DFT-LDA predicts that vacancy-ordered double perovskite Rb2WCl6 [Fm-3m, no. 225] has a density of states within about 0.2 eV of the Fermi level of 1.130 states/eV per atom.
GGA-PBE gives B1 Fe1 Pd1 [Cm, no. 8] an energy of formation of -0.07 eV per atom.
Experimentally, unstrained Ni3P2O8 (P21/c) has a volume of 10.65 Å³/atom (diffraction). GGA-PBEsol gives sarcopside-type Ni3P2O8 [P21/c] (+2% uniaxial strain along [010]) a volume of 10.5 Å³ per atom.
MACE-MPA-0 (machine-learned potential) predicts that Nb2WMo [Pmm2] has a volume of 16.9 Å³ per atom.
LAK predicts that MgZn3HfO6 [R3m] (remark: doubtful: it includes the strain energy of another functional's geometry) has an energy of formation of -2.52 eV per atom.
GGA-PBEsol predicts that ordered Ga0.5Al0.5N [P3m1, no. 156] ((0001)-plane biaxial strain: +1%, cell clamped out of plane) (remark: doubtful) has a hole mass (harmonic mean over directions) of 1.421 m_e.
GGA-PBE predicts that As1 Ga1 In1 P1 [Pmm2, no. 25] (-1.5% isotropic strain within the (001) plane) has a longest distance from In to its first shell of neighbours of 2.624 Å and a strain normal to the (001) plane of 1.390 %.
PBE+D3(BJ) predicts that N2 Sr1 [I4/mmm, no. 139] (cell parameters taken from CaN2) has a density of states within about 0.2 eV of the Fermi level of 0.422 states/eV per atom and a mean Fermi velocity of 6.106 10⁵ m/s.
Experiment gives unstrained SnO2 (rutile (cassiterite), P42/mnm) a highest zone-centre phonon of 773 cm⁻¹ (Raman). DFT-LDA predicts that rutile SnO2 [P42/mnm] (+0.75% biaxial strain in the (110) plane) (remark: without LO-TO splitting) has a top optical phonon of 732 cm⁻¹.
Experimentally, unstrained NiS (P63/mmc) has a volume of 13.60 Å³/atom (diffraction). DFT-LDA gives alpha-NiS [P63/mmc, no. 194] (+1.5% [1-100] uniaxial strain) a volume of 12.5 Å³ per atom.
GGA-PBEsol gives Al1 Cu4 In3 O8 [C2/m, no. 12] (-0.75% isotropic strain within the (001) plane) a lattice constant a of 11.52 Å, a lattice constant b of 3.157 Å, a lattice constant c of 11.24 Å, a density of 6.181 g/cm³, a mean distance to the nearest neighbour of 1.891 Å and a shortest distance from Cu to its first shell of neighbours of 1.805 Å.
In the lab, unstrained TiO2 (anatase, I41/amd) shows an electron mass of 1 m_e (approximate). LAK predicts that TiO2 [P3221] (on the lattice of SnO2) has a mean electron mass of 1.93 electron masses.
r2SCAN+D3(BJ) gives Pt5SSe6Te3 [P3m1] (+1% biaxial strain in the (0001) plane) a volume of 21.6 Å³ per atom.
PBE+D3(BJ) predicts that S3 Se3 Sn2 Ti1 [P3m1, no. 156] (-1.6% [1-100] uniaxial strain) (remark: doubtful: the cells may differ in a second way, such as a distortion that only some of them made, so their differences needn't come from the stated change) has a mean distance to the nearest neighbour of 2.558 Å, a shortest distance from Ti to its first shell of neighbours of 2.433 Å and a longest distance from Ti to its first shell of neighbours of 2.635 Å.
revPBE predicts that Ge2 Pb1 Si1 [P-4m2, no. 115] has a volume of 27.6 Å³ per atom.
DFT-LDA gives LiMg2Mn3O8 [R3m] a net moment of 0.57 μB per atom.
vdW-DF-C09 gives O2 S1 Se1 Sr2 [Cm, no. 8] (remark: doubtful: it includes the strain energy of another functional's geometry) an energy relative to the R3m order of -13.01 meV/atom.
GGA-PBEsol gives Na4PbO4 [P-1] a calculated band gap of 1.37 eV.
revPBE gives O4 Sc1 Ta1 [Cmc21, no. 36] (+3% [010] uniaxial strain) a calculated band gap of 3.39 eV.
GGA-PBE predicts that Hf1 N2 V1 [P4/mmm, no. 123] (remark: not the ground state) has an energy of formation of -1.32 eV per atom.
PBE+U predicts that Cs3Fe2ZnF9 [P63/mmc] has an energy of formation of -2.76 eV per atom.
MACE-MPA-0 (machine-learned potential) gives HfGeSi2O8 [I-4m2] an energy of formation of -2.64 eV per atom.
PBE+D3(BJ) gives Hf2 Se6 Zr1 [P-3m1, no. 164] (-3% isotropic strain within the (0001) plane) a calculated band gap of 0.00 eV.
PET-OMat-S (machine-learned potential) gives L12 Pd3Fe [Pm-3m] (+1.2% biaxial strain in the (001) plane) an energy relative to the unstrained cell of 2.214 meV/atom and a mean in-plane stress, positive in tension of 1.962 GPa.